Ti7Sn3O20 [Cmmm] by DD-r2SCANH with spin-orbit coupling => calculated electronic band gap 3.64 eV
CuAu3Sb4P8F48 [P1] by HSE06+D3 => calculated electronic band gap 4.79 eV
WMoSe4 [Pm] by HSE06+D3 => calculated electronic band gap 1.21 eV; vs lab value: Mo0.5W0.5Se2 (monolayer, P63/mmc): optical gap 1.65 eV (monolayer, 12 K, photoluminescence)
Na6MgScAl3SnO12 [C2] by HSE06 => calculated electronic band gap 5.61 eV
PdAu19Tl9PbSb4P16 [Pm] by r²SCAN => calculated electronic band gap 0.00 eV
K2InCr2VS8 [C2/m] by r²SCAN => calculated electronic band gap 0.00 eV
AgIn2AlSb2Te2 [P-4m2] by G0W0 with spin-orbit coupling => calculated electronic band gap 0.69 eV
ZnBeSc(PO4)F4 [I-4m2] by HSE06 => calculated electronic band gap 6.52 eV